First-principles data

trigonal ScInAlN3(11-20) (P3m1), film thickness 4.7 Å; PET-MAD-S 1.6 (machine-learned potential); surface energy 2.62 J/m2
orthorhombic zirconium pentatelluride (Cmcm), free-standing 2D crystal, 3-layer; r²SCAN+D3(BJ) (remark: doubtful); cleavage energy 0.28 J/m2
α-tin monosulfide (Pnma), free-standing 2D crystal, 3-layer; r²SCAN+rVV10; cleavage energy 0.53 J/m2
cubic MgCu2 (Fd-3m), neutral O interstitial defect, 24-atom simulation cell, Cu-rich chemical potentials; vdW-DF2 (remark: doubtful: it includes the strain energy of another functional's geometry); formation enthalpy -1.97 eV
trigonal yttrium monobromide (P-3m1), La substituting for Y, dopant: La, 5.56%; r²SCAN+D3(BJ) (remark: doubtful: the cells may differ in a second way, such as a distortion that only some of them made, so their differences needn't come from the stated change); electronic DOS in a window of about ±0.4 eV centered on the Fermi energy 0.876 states/eV per atom
cubic ordered PbSe0.25S0.75 (Pm-3m); DFT-LDA; calculated HOMO-LUMO gap 0.104 eV
rhombohedral InFe3O6 (R3), neutral Fe monovacancy (site 2 of 3), 40-site supercell; GGA-PBEsol; calculated largest E_g near the Fermi energy 0.215 eV; calculated HOMO-LUMO gap 0.215 eV
tetragonal Al2MnCu(110) (P4/mmm), film thickness 4.0 Å; optB88-vdW; work function 4.34 eV
rock-salt scandium nitride (Fm-3m); GGA-PBE; volume 11.5 Å³/atom; vs measured: volume 10.94 Å³/atom (diffraction)
IrPtSi2 (P21/m), In substituting for Si (6-fold site), 1 in 16; GGA-PBEsol; ΔE_sub 1.47 eV
tetragonal yttrium tantalate (I-4m2); HSE06@PBE; calculated E_g^dir 4.854 eV; vs measured: YTaO4 (C2/c): band gap 5.0 eV (transmittance)
rhombohedral ordered ZnS0.5Te0.5 (R3m); HSE06@PBE; calculated VBM–CBM gap 1.14 eV; vs measured: ZnS0.5Te0.5 (alloy): band gap 2.36 eV